- orthorhombic Br2ClCs4F4I (Amm2, No. 38): PBEsol transverse elastic wave velocity in the polycrystal 1.249 km/s, Debye characteristic temperature from elastic data 133.6 K
- orthorhombic As2BaCdSr (Cmc21, No. 36): TASK computed band gap E_g 1.6 eV
- tetragonal SbSiV (P4/nmm, No. 129): PET-MAD-S 1.6 (machine-learned potential) stiffness matrix element C44 115.2 GPa, Poisson's ratio (Voigt–Reuss–Hill average) 0.200, longitudinal acoustic velocity (polycrystalline average) 6.371 km/s, transverse elastic wave velocity in the polycrystal 3.900 km/s, Debye characteristic temperature from elastic data 504.8 K
- Rh5Sn (R32): MACE-MPA-0 (machine-learned potential) volume 15 Å^3/atom
- trigonal Hg2MgTe6Zn3 (P3m1, No. 156), -3.6% [0001] uniaxial strain: r2SCAN (remark: without LO-TO splitting) highest-frequency Γ mode without LO–TO splitting 282 1/cm
- rhombohedral IrSrZn2 (R3m, No. 160), -4.5% biaxial strain parallel to (0001): SevenNet-l3i5 (machine-learned potential) volume 22 Å^3/atom
- Ta2V2CN (Imm2): PBEsol longitudinal acoustic velocity (polycrystalline average) 5.593 km/s, transverse elastic wave velocity in the polycrystal 2.877 km/s, Debye characteristic temperature from elastic data 415.9 K
- Li2AgAuTiS4 (I222): r2SCAN+D3(BJ) mean high-frequency relative permittivity 5.917, polarization-averaged long-wavelength refractive index 2.433
- In2Al2AsN3 (P3m1): LDA volume 15 Å^3/atom
- MnCo2InGa2 (I4/mmm): PBEsol density of states within about 0.4 eV of the Fermi energy 0.592 states/eV per atom, spin polarisation near the Fermi level -10.97 %, shear modulus (VRH average) 68.63 GPa, isotropic Young's modulus in the Voigt–Reuss–Hill (VRH) scheme 177.9 GPa, maximum zone-centre vibrational frequency of the computational cell 279.3 1/cm, largest local magnetic moment (spin contribution) 2.791 Bohr magnetons
- tetragonal I3Li2Tl (P-4m2, No. 115): PBEsol incompressibility 18 GPa
- Ca2PbBr6 (C2/m): r2SCAN+D3(BJ) min. Br–1NN distance 2.897 Å, maximum first-shell bond length around bromine 3.036 Å
- Ga3AlP2Bi2 (Amm2): PBEsol E_form -0.1 eV per atom
- CuPt-ordered GaAs0.5Sb0.5: PBEsol+D3(BJ) density of states within about 0.2 eV of the Fermi energy 0.029 states/eV per atom
- SrGeSb2O8 (C2/m): PBEsol (remark: without LO-TO splitting) highest-frequency Γ mode without LO–TO splitting 793 1/cm
- Y2Hf2RuIr3 (I4mm): PBEsol computed band gap E_g 0.0 eV
- cubic AuHfInZn (F-43m, No. 216): WC density of states within about 0.2 eV of the Fermi energy 0.297 states/eV per atom
- monoclinic Ba2Ca2GeSe8Si (Pm, No. 6): HSE06 (remark: without LO-TO splitting) highest-frequency Γ mode without LO–TO splitting 455 1/cm
- inverse Heusler FeGaMn2 (F-43m, No. 216), biaxially strained by -3% in the (001) plane, cell otherwise fixed: r2SCAN mean NN distance 2.480 Å, min. Mn–1NN distance 2.480 Å, maximum first-shell bond length around manganese 2.480 Å
- tetragonal ordered SrS0.2Se0.8 (I4/mmm, No. 139): r2SCAN+D4 (remark: doubtful) average electron effective mass 0.40 mₑ
- trigonal Al2C2Hf3Nb (P3m1, No. 156): r2SCAN E_form -0.8 eV per atom
- trigonal Pt3S8Zr (P-3m1, No. 164): BEEF-vdW (remark: doubtful: it relaxed to a cell whose proportions differ from the given one's by over 8%; without LO-TO splitting) highest-frequency Γ mode without LO–TO splitting 327 1/cm
- orthorhombic Li2RbSb (Amm2, No. 38): SevenNet-0 (machine-learned potential) lowest zone-center optical phonon frequency (negative if imaginary) 23.79 1/cm
- rhombohedral Pb3S2Se2Zn (R3m, No. 160): HISS (remark: without LO-TO splitting) highest-frequency Γ mode without LO–TO splitting 254 1/cm
- chalcopyrite As2SiZn: r2SCAN volume 21 Å^3/atom
- tetragonal Bi3O2S3 (I4/mmm, No. 139), +2.4% biaxial strain parallel to (001): HSE06+D3(BJ) (remark: without LO-TO splitting) highest-frequency Γ mode without LO–TO splitting 553 1/cm
- tetragonal AuNb4 (I4/m, No. 87): PBEsol (remark: without LO-TO splitting) highest-frequency Γ mode without LO–TO splitting 229 1/cm
- rhombohedral InPSSn (R3m, No. 160): PBEsol E_form -0.2 eV per atom
- 3R β-CCuNS, -1% [11-20] uniaxial strain: r2SCAN (remark: without LO-TO splitting) highest-frequency Γ mode without LO–TO splitting 2201 1/cm [expt.: unstrained CCuNS (3-layer polytype, R3m): highest zone-centre phonon 2173 cm⁻¹ (powder, Raman)]
- tetragonal Al5CoTa (P4/mmm, No. 123): PET-OMat-S (machine-learned potential) E_form -0.3 eV per atom
- cubic LiMgPPt (F-43m, No. 216): r2SCAN volume 14 Å^3/atom
- rhombohedral NaH3N3C3O3Cl (R3m, No. 160), -0.75% biaxial strain parallel to (0001): r2SCAN a 8.000 Å, cell length c 10.14 Å, volumetric mass density 1.663 g/cm³, mean NN distance 1.280 Å, min. N–1NN distance 1.028 Å, maximum first-shell bond length around nitrogen 1.028 Å